First-principles data

tetragonal calcium tungstate, substitutional Ba impurity at the Ca site, 12.5% Ba-doped / HISS / calculated widest gap near the Fermi level: 6.669 eV / calculated gap between filled and empty levels: 6.669 eV
H5 K3 Pt1 in P4/mbm, substitutional Au impurity at the Pt site, substituted fraction x = 1/4 / r²SCANh / calculated widest gap near the Fermi level: 2.912 eV / calculated gap between filled and empty levels: 0.825 eV / net spin moment of the cell: 1 μB / largest spin moment on one atom: 0.087 μB
ZrS2 (zirconium disulfide), substitutional Se impurity at the S site in a sheet, 3.12% Se-doped / HSE06 / calculated widest gap near the Fermi level: 1.997 eV / calculated gap between filled and empty levels: 1.997 eV
Al1 In3 P2 Sb2 in Fmm2, neutral antisite In on the Al sublattice, 32-atom simulation cell / r2SCAN / calculated widest gap near the Fermi level: 0.376 eV / calculated gap between filled and empty levels: 0.376 eV
Cd3Zn3TeS3Se2 in Cm, neutral Se interstitial, 36-atom cell / GW (G₀W₀@r²SCAN) / calculated widest gap near the Fermi level: 1.736 eV / calculated gap between filled and empty levels: 1.736 eV
chalcopyrite MgSiAs2 in I-42d, Sb substituting for As, 1 in 32 / PBEsol / calculated widest gap near the Fermi level: 1.027 eV / calculated gap between filled and empty levels: 1.027 eV [measured: undoped MgSiAs2 (I-42d): optical gap 1.83 eV (at an unstated temperature)]
CuCrO2 (cuprous chromite) in Cmcm / HSE06 / calculated widest gap near the Fermi level: 3.265 eV / calculated gap between filled and empty levels: 3.265 eV / largest spin moment on one atom: 2.577 μB [measured: CuCrO2 (R-3m): ordered moment 2.8 μB (single crystal, for Cr, 5 K, neutron diffraction); CuCrO2 (R-3m): band gap 3.2 eV]
Al2 Mg2 Se3 Te2 in P-3m1, neutral missing Se atom (4-fold site), 36-atom simulation cell / r²SCAN+D3(BJ) / calculated widest gap near the Fermi level: 1.890 eV / calculated gap between filled and empty levels: 1.890 eV
SnSb2Te4 in R-3m, Zn substituting for Sn, 1 in 4 / HSE06 / calculated widest gap near the Fermi level: 0.483 eV / calculated gap between filled and empty levels: 0.483 eV
O6 Pt1 Sr1 Te1 in P312, neutral Sr self-interstitial, 27-atom simulation cell / HSE06 / calculated widest gap near the Fermi level: 2.645 eV / calculated gap between filled and empty levels: 2.645 eV
ordered WS0.25Te1.75 in P3m1, substitutional I impurity at the Te site (site 1 of 7), substituted fraction x = 1/28 / HSE06 / calculated widest gap near the Fermi level: 0.495 eV / calculated gap between filled and empty levels: 0.000 eV
Al2 Ge1 Se1 in I-42d / r2SCAN / calculated widest gap near the Fermi level: 1.523 eV / calculated gap between filled and empty levels: 1.523 eV